Calculated properties

Task: estimate the GGA-PBEsol result for Pb1 S1 (R3m, no. 160).
Answer: mean atomic volume 31.0 A^3/atom
In the lab, Pb1 S1 (Fm-3m) shows a volume of 25.86 Å³/atom (120 K, diffraction).